DFT results

compound	symmetry	case	method	computed Eg [eV]	measured
CuAu-type In0.5Ga0.5P	-	-1.5% (001) biaxial strain	MS2	1.26	unstrained In0.5Ga0.5P (phase not stated): band gap 1.86 eV (lattice-matched to GaAs; varies with ordering)
layered perovskite Cs3Sb2Br9	-	-	WC	1.96	optical gap 2.66 eV (powder, exciton absorption peak)
ordered Hf0.5Zr0.5Ni3	#187	-	PBE	0.00	-
Sb2O5	#14	pressure: 10 GPa	HSE06@PBE	2.34	Sb2O5 (phase not stated): band gap 3.0 eV (anodic passive film on the metal)
orthorhombic BaCl2	Pnma	+1.5% biaxial strain in the (100) plane	HSE06@PBE	6.41	-
cubic Na3PSe4	I-43m	-	LDA	0.81	-
AlGa2In3N6	#8	-	PBEsol	0.53	-
ordered CdS0.25Se0.75	#156	-	r2SCANh	1.69	-
alpha-CsCl	-	-	GW (G0W0 from LDA)	7.84	band gap 8.3 eV
NbCrAlC	P-6m2	-	PBEsol	0.00	-
HfCoCuAl	Pmm2	-	PBEsol	0.00	-
NaCuHfN2	P-4m2	-	LDA	0.41	-
ordered W0.75Mo0.25S2	#25	-	HSE06@PBE	1.31	W0.75Mo0.25S2 (alloy, P63/mmc): band gap 2.27 eV (1 layer, 300 K, scanning tunnelling spectroscopy)
NbTa5C6	#47	+1.5% (001) biaxial strain	PBEsol	0.00	-
YGaAl2N4	C2/m	+0.5% uniaxial strain along [100]	HSE06@PBE	3.10	-
KSe	#189	same cell size and shape as KTe	HSE06@PBE	1.77	-
GaBNP	#156	pressure: 15 GPa	PBE	0.73	-
ZnNiTi2	#123	same cell size and shape as Ti2PtZn	PBE	0.00	-
Co3Ir3MoTa	#38	+1.5% (010) biaxial strain	PBE	0.00	-
ReSSe	#186	pressure: 4 GPa	r2SCAN	0.00	ReSSe (alloy, P-1) at ambient pressure: optical gap 1.39 eV (exciton peak in optical absorption)
ZrSeTe	#187	-	rev-vdW-DF2	0.00	-
TiHf2SiO8	#119	-	r2SCAN	4.27	-
HfGeO4	#119	-	HSE06	4.77	-
NaYZr2O6	P4/mmm	at 4 GPa	HSE06@PBE	4.52	-